Our DFT code (r2SCAN) run on ZnSe:Li ([Li] = 10^15.9 cm⁻³, growth temperature 700 °C, anion share 1) finished: log10 of the hole concentration in cm⁻³ = 17.02, acceptor transition level relative to the VBM = 0.0820 eV, log₁₀ of the concentration of compensating charges in cm⁻³ = 13.11, supersaturation in energy terms = -1.21 eV
PBE run on Al₃Li containing 5.5% beryllium in place of lithium finished: antiphase boundary energy on the slip plane = 72 mJ/m², anti-phase boundary (APB) energy on the cross-slip plane = 52 mJ/m², solute-induced change in lattice parameter = -0.709 %, energy of site exchange = 0.00 eV
r2SCAN+D4 run on bismuth oxysulfide (Bi₂O₂S) (space group Pnnm) finished: formation energy = -1.10 eV atom⁻¹
a fit to the RPA's screening (on r2SCAN's bands) run on potassium iodide (KI) (space group Cmcm) finished: reciprocal screening length = 1.16 Å⁻¹
r2SCAN+rVV10 run on LiMgPtSb(110) (space group F-43m) finished: E_vac − EF = 2.62 eV
r2SCAN+D4 run on YOCl (space group R-3m) finished: ρ = 4.00 g/cc, decomposition energy ΔEd (compound minus competing phases) = -106 meV per atom
r2SCAN run on Zr₂CuGa₅ (space group I4/mmm) finished: mean atomic volume = 16.4 Å^3/atom
r2SCAN run on CoBe₇Al₄ (space group R-3m) finished: formation energy = -0.13 eV atom⁻¹
r2SCAN+D4 run on AcCBr (space group C2/m) finished: formation energy = -1.24 eV atom⁻¹
HSE06 with charge correction, with the valence edge from PBE+U shifted to HSE06 run on Li–O complex in 10-nm-thick Ga₁₈In₁₈N₃₆ finished: trap level above the valence band edge = 0.7149 eV
r2SCAN run on LaRh (space group P6₃/mmc) finished: ρ = 8.07 g/cc, cohesive energy Ec = 5.21 eV atom⁻¹, N(EF) = 0.244 per eV per atom
r2SCAN run on Ni₅Al₄Si₆H (space group P1), no spin finished: ρ = 4.61 g/cc, cohesive energy Ec = 4.68 eV atom⁻¹, N(EF) = 0.184 per eV per atom
r2SCAN run on LaPtGeSi₂ (space group P4/nmm) finished: formation energy = -0.76 eV atom⁻¹
r2SCAN run on Ni₃OsP₂ (space group P-4m2) finished: calculated band gap Eg = 0.00 eV
r2SCAN run on aluminum vanadate (AlVO₄) (space group Cmcm) finished: magnetization M = 0.00 μB per atom
r2SCAN run on VW2B4 (space group Immm) finished: mean atomic volume = 9.3 Å^3/atom
PBE run on LiSe (space group Fm-3m), (111) surface (remark: perhaps lowered by a distortion) finished: surface formation energy = 0.32 J/m²
VASP (PBEsol with hybrid band edges) run on germanium containing 10^17.7 thallium atoms per cm³ and grown at 450 °C (remark: in holes, at the solubility limit) finished: log₁₀ of the upper limit on doping in cm⁻³ = 13.90
r2SCAN run on titanite-type CaSi2O5 (space group C2/c) finished: formation energy = -3.12 eV atom⁻¹ [experiment: CaSi2O5 (P-1): formation enthalpy -2483 kJ/mol (by high-temperature oxide melt calorimetry)]
HSE06 run on LaPtSb (space group F-43m) finished: calculated band gap Eg = 0.78 eV
DD-RSH-CAM with spin-orbit coupling run on CsICl2 (space group R-3m) finished: calculated DD-RSH-CAM minimum direct gap minus fundamental gap = 0.25 eV
r2SCAN run on tin dioxide (SnO₂) (space group Pnma) finished: mean atomic volume = 13.2 Å^3/atom [experiment: SnO2 (P42/mnm): volume 11.91 Å³/atom (diffraction)]
r2SCAN run on beryllium silicate (Be₂SiO₄) (space group I-4) finished: mean atomic volume = 8.5 Å^3/atom [experiment: Be2SiO4 (R-3): volume 8.85 Å³/atom (diffraction)]
r2SCAN+rVV10 run on Th₃Co₃Sb₄ (space group I-43d) finished: maximum on-site magnetic moment = 1.05 μB, volume magnetization μ0M = 0.16 T, unsigned degree of spin polarisation at EF = 100 %, energy by which FM order is favored over the best competing order = 23 meV per magnetic atom